Computed values

crystal & symmetry & theory & remark & result & experiment \\
\hline
NaGaCl3 & P21/c & HSE06 & - & calculated minimum direct band gap 5.24 eV; bandgap calculated with spin–orbit coupling (SOC) 5.24 eV & - \\
sodium terbium thulium telluride Na3TbTm2Te6 & C2/m, monoclinic & r²SCAN+rVV10 & 4f levels left out & calculated minimum direct band gap 2.12 eV; bandgap calculated with spin–orbit coupling (SOC) 1.16 eV; calculated minimum direct band gap with spin-orbit coupling 1.99 eV & - \\
Cs2KCeBr6 & Fm-3m & HSE06 & - & calculated minimum direct band gap 4.72 eV & - \\
Bi5O7I & Ibca, orthorhombic & r²SCAN+rVV10 & - & calculated minimum direct band gap 3.24 eV; bandgap calculated with spin–orbit coupling (SOC) 2.54 eV & band gap 2.59 eV (orthorhombic, powder, UV-Vis diffuse reflectance) \\
Rb3CmO4 & P2/c & HSE06 & - & calculated minimum direct band gap 1.73 eV; bandgap calculated with spin–orbit coupling (SOC) 1.79 eV & - \\
Cs3TmBi2Se6 & C2/m & r²SCAN+rVV10 & 4f levels left out & calculated minimum direct band gap 2.08 eV & - \\
cesium sulfide Cs2S2 & Immm, orthorhombic & HSE06 & - & calculated minimum direct band gap 2.95 eV; bandgap calculated with spin–orbit coupling (SOC) 2.70 eV & - \\
Fe3Cr2V(PO4)6 & P1, triclinic & HSE06 & - & calculated minimum direct band gap 2.45 eV & - \\